DFT results

Crystal; Symmetry; System; Method; Remark; Result; experiment
Mg3(BO3)2; Pnnm; -; HSE06+D3; -; formation energy per atom -2.8 eV atom⁻¹; -
L12 Fe3Pt; -; -; PET-OMATPES (a learned potential that was trained on r2SCAN), at its own relaxed structure and not DFT's; -; formation energy per atom -0.2 eV atom⁻¹; -
ytterbium(III) phosphate (YbPO4); I4_1/amd; -; PBE+D3; without LO-TO splitting; ω_max(Γ) 1019 cm^-1; highest zone-centre phonon 1065 cm⁻¹ (295 K, micro-Raman)
cubic perovskite potassium metatantalate; -; -; r2SCANh; -; cell volume per atom 13 Å3/atom; volume 12.69 Å³/atom (298 K, diffraction)
LiV3O8; P21/m; -; revPBE+D3; the highest polar mode's; zone-center transverse-optic mode frequency ωTO 1023 cm^-1; -
alpha-titanium aluminium carbide 312; -; -; r2SCAN0; without LO-TO splitting; ω_max(Γ) 686 cm^-1; highest zone-centre phonon 663 cm⁻¹ (by Raman scattering)
Na2Ti2As2O; I4/mmm; -; DFT (LDA); -; "unit-cell parameter a 3.979 Å; cell parameter along the c axis 14.948 Å"; a = 4.07, c = 15.288 Å
Gd(NO3)(OH)2; P2_1; -; r2SCAN+D3; -; formation energy per atom -1.6 eV atom⁻¹; -
pseudobrookite magnesium dititanate; -; -; optB86b-vdW; -; formation energy per atom -3.2 eV atom⁻¹; formation enthalpy -2509 kJ/mol (298 K, NIST-JANAF thermochemical tables)
CdCl2-type cobaltous chloride; -; -; RPBE; it relaxed far from the starting structure; static εr 6; -
cubic europium(II) titanate; -; -; DFT (r2SCAN); -; cell volume per atom 12 Å3/atom; volume 11.91 Å³/atom (diffraction)
A15 niobium-three-tin; Pm-3n; -; DFT (PBE); -; "C33 214 GPa; C44 26.0 GPa; C66 26.0 GPa"; C44 39.6 GPa (300 K)
Sr; Fm-3m; -; AM05; -; net magnetic moment μ 0.0 μ_B/atom; -
NaCeP2Se6; P21/c; -; r2SCAN0; -; calculated VBM–CBM gap 4.0 eV; -
α-calcium metal; -; -; revTPSS; -; "longitudinal sound speed 4.30 km/s; transverse acoustic velocity 2.37 km/s; Debye temperature (ΘD) 219 K"; longitudinal speed of sound 4180 m/s (fcc (A1), 348 K), transverse speed of sound 2210 m/s (α (Cu type, fcc)), Debye temperature 230 K (compiled low-temperature limit)
Rb3Nb2AsSe11; Cc; -; vdW-DF2; -; cell volume per atom 33 Å3/atom; volume 29.12 Å³/atom (diffraction)
Cs2Sb; Pnma; -; optB88-vdW; -; "unit-cell parameter a 16.080 Å; lattice parameter b 6.338 Å; cell parameter along the c axis 11.185 Å"; a = 15.985, b = 6.319, c = 10.995 Å (diffraction, on the paper's own axes)
dolomite CaMg(CO3)2; R-3; -; BLYP; -; "C33 104 GPa; C44 35.7 GPa; C66 61.0 GPa"; C33 113 GPa (dolomite, 298 K), C44 39.8 GPa (dolomite, 298 K)
B1 calcium monosulfide; -; using the r²SCAN-relaxed structure; r2SCAN with independent particles and HSE06's gap, where absorption reaches 1 per μm; by direct transitions alone, 0.91 eV above the indirect gap; calculated optical energy gap 4.32 eV; band gap 4.4 eV
SrAl2O4; P21; -; hybrid DFT (HSE06); -; formation energy per atom -3.2 eV atom⁻¹; formation enthalpy -554.98 kcal/mol (298 K)
WAl4; Cm; -; revTPSS; -; net magnetic moment μ 0.0 μ_B/atom; -
common salt (NaCl); -; -; vdW-DF3-opt2; -; calculated VBM–CBM gap 5.0 eV; band gap 8.6 eV (298 K)
wurtzite cadmium monosulfide; -; -; vdW-DF3-opt2; -; "polycrystalline shear modulus G 15.7 GPa; effective isotropic Young modulus Y 43.3 GPa; polycrystalline Poisson's ratio ν 0.376; C11 80.1 GPa; C12 50.3 GPa; C13 43.0 GPa"; shear modulus 15 GPa (hexagonal, 293 K, polycrystal average from single-crystal data), Young's modulus 45 GPa, Poisson's ratio 0.38 (hexagonal, 293 K, polycrystal average from single-crystal data), C11 86.5 GPa (greenockite, single crystal, 298 K), C12 53.2 GPa (hexagonal, single crystal, constant electric field), C13 51 GPa
tetragonal cadmium diphosphide; -; -; PBE0; -; cell volume per atom 23 Å3/atom; volume 23.04 Å³/atom (diffraction)